When Cs2CuCl4 (Pnma) is measured, the volume is 32.85 Å³/atom (diffraction).
Q: What does DFT (LDA) give for Cs2CuCl4 (I4/mmm)?
A: The volume is 27.3 Å³/atom.

Q: What does DFT-r2SCAN give for MoTiC2 (P-6m2)?
A: The volume is 11.9 Å³/atom.

Task: estimate the DFT-PBEsol result for Mn2 Ni3 Pd3 (P4mm, No. 99).
Answer: volume 12.6 Å³/atom

When unstrained VO (Fm-3m) is measured, the volume is 8.57 Å³/atom (diffraction).
Q: What does DFT-PBEsol give for rock-salt VO (-1.5% biaxial strain in the (110) plane)?
A: The volume is 9.1 Å³/atom.

Q: What does MACE-MPA-0 (machine-learned potential) give for Na1 O2 Tm1 (I4₁/amd, No. 141)?
A: The volume is 13.4 Å³/atom.

Q: What does rVV10 give for Ca1 Sr1 Te2 (P4/mmm, No. 123)?
A: The volume is 35.4 Å³/atom.

Q: What does MACE-MPA-0 (machine-learned potential) give for Na4 Pt1 Ru1 Sb4 (C2/m, No. 12) (+0.75% uniaxial strain along [010])?
A: The volume is 25.9 Å³/atom.

Q: What does DFT-PBEsol give for Nb1 O10 Ta1 V2 (Pm, No. 6)?
A: The volume is 12.9 Å³/atom.

Q: What does MACE-MPA-0 (machine-learned potential) give for La2NiZnO6 (R-3)?
A: The volume is 12.0 Å³/atom.

Task: estimate the DFT-PBE result for Ge1 Sn1 V6 (Pm3̄, No. 200).
Answer: volume 14.4 Å³/atom

Task: estimate the DFT-PBE result for Al5 Fe3 Mg4 Tb2 (Ama2, No. 40).
Answer: volume 18.4 Å³/atom

In experiments on AgCl (Fm-3m), the volume is 21.33 Å³/atom (diffraction).
Q: What does PET-OMat-S (machine-learned potential) give for NaCl-type AgCl?
A: The volume is 22.0 Å³/atom.

As measured, MgTiO3 (R-3) at ambient pressure has a volume of 10.26 Å³/atom (diffraction).
Task: estimate the DFT-r2SCAN result for MgTiO3 (P4mm) (at 10 GPa).
Answer: volume 11.1 Å³/atom

Q: What does MACE-MPA-0 (machine-learned potential) give for double perovskite Sr₂AlTaO₆?
A: The volume is 12.1 Å³/atom.

Task: estimate the MACE-MPA-0+D3(BJ) (machine-learned potential) result for Br2 Ca1 H2 K2 (P4/mmm, No. 123).
Answer: volume 27.4 Å³/atom

Q: What does PBE+U give for Bi2 Cr2 Mn2 O9 (Pbam, No. 55)?
A: The volume is 15.1 Å³/atom.

Task: estimate the PET-OMat-S (machine-learned potential) result for Ba2SrTi3O9 (P4/mmm).
Answer: volume 12.8 Å³/atom

Q: What does MEAM (force field) give for Al7 Co2 Ni5 (P2/m, No. 10) (+1.2% biaxial strain in the (010) plane)?
A: The volume is 12.1 Å³/atom.

Q: What does PET-OMat-S (machine-learned potential) give for C4 Mo3 Si1 (P4̄3m, No. 215)?
A: The volume is 12.3 Å³/atom.

Q: What does DFT-PBEsol give for PbZnTe2 (R-3m) (at 4 GPa)?
A: The volume is 25.7 Å³/atom.

Q: What does DFT-PBE give for Ge2 Hf1 Nb1 O8 (C222, No. 21) (+1.2% uniaxial strain along [010])?
A: The volume is 12.9 Å³/atom.

Task: estimate the GFN1-xTB (tight binding) result for S3 Se1 Zr2 (R3m, No. 160) (remark: doubtful: it relaxed to a cell whose proportions differ from the given one's by over 8%).
Answer: volume 21.7 Å³/atom

Q: What does SevenNet-0 (machine-learned potential) give for Br1 Cs1 I5 Rb1 Si1 (Imm2, No. 44) (+2.4% biaxial strain in the (001) plane)?
A: The volume is 42.9 Å³/atom.

Q: What does SevenNet-0 (machine-learned potential) give for Mn3 S2 Te1 (P3m1, No. 156) (remark: not the ground state)?
A: The volume is 25.3 Å³/atom.

Task: estimate the PET-OMat-S (machine-learned potential) result for Mo1 Si8 W3 (Immm, No. 71).
Answer: volume 13.7 Å³/atom

Task: estimate the GFN1-xTB (tight binding) result for C5 Ge1 Si4 (Cm, No. 8) (+1.5% uniaxial strain along [010]).
Answer: volume 11.6 Å³/atom

Task: estimate the SevenNet-0 (machine-learned potential) result for InAlNSb (P3m1).
Answer: volume 22.0 Å³/atom

Task: estimate the DFT-r2SCAN result for Ni3 Ru7 (Amm2, No. 38).
Answer: volume 12.7 Å³/atom

Measurements on unstrained InAs (F-43m) find a volume of 27.79 Å³/atom (diffraction).
Task: estimate the DFT-r2SCAN result for zinc-blende InAs (+0.75% biaxial strain in the (110) plane).
Answer: volume 28.8 Å³/atom

Experiment gives NbSi2 (P6222) a volume of 14.60 Å³/atom (diffraction).
Q: What does DFT-PBE give for C11b NbSi2 (I4/mmm)?
A: The volume is 14.8 Å³/atom.

Task: estimate the DFT-PBE result for C2 Ta1 Ti1 (P4/mmm, No. 123).
Answer: volume 10.7 Å³/atom

Task: estimate the SevenNet-l3i5 (machine-learned potential) result for Sr2SbNbO6 (P4/mmm).
Answer: volume 14.5 Å³/atom